Simulation summary

[MS2] LiRuIn2 (space group Fm-3m): atomic volume = 16.6 Å3/atom [experiment: volume = 16.69 Å³/atom (diffraction)]
[optB86b-vdW] SnHfSe4, 2D form, uniaxial ε = +1% along the shortest lattice translation: DOS within ~0.2 eV of EF = 0.210 states/eV per atom